Within MACE-MPA-0 (machine-learned potential), K2CdSiSe4 [I-4] is found to have a cell volume per atom of 31 Å3/atom.

Within SevenNet-l3i5 (machine-learned potential), Mg4ZnO5 [R-3m] is found to have a cell volume per atom of 10 Å3/atom.

face-centered cubic Pt was studied in r2SCAN+rVV10, where its cell volume per atom equals 15 Å3/atom. Measurements on it find a volume of 15.08 Å³/atom (diffraction).

Within SevenNet-0 (machine-learned potential), hexagonal MnCoGe [P63/mmc, hexagonal] is found to have a cell volume per atom of 12 Å3/atom.

Within r2SCAN meta-GGA, rutile GeO2 [P42/mnm] is found to have a cell volume per atom of 9 Å3/atom. When it is measured, the volume is 9.20 Å³/atom (diffraction).

TiPdSi2 [Pmc21] was studied in PET-OMat-S (machine-learned potential), where its cell volume per atom equals 15 Å3/atom.

Within MACE-MPA-0 (machine-learned potential), GaAl4As5 [Imm2, orthorhombic] is found to have a cell volume per atom of 23 Å3/atom.

D019 MgCd3 [P63/mmc, hexagonal] was studied in DFT (PBE), where its cell volume per atom equals 22 Å3/atom. As measured, MgCd3 (P63/mmc) has a volume of 21.22 Å³/atom (diffraction).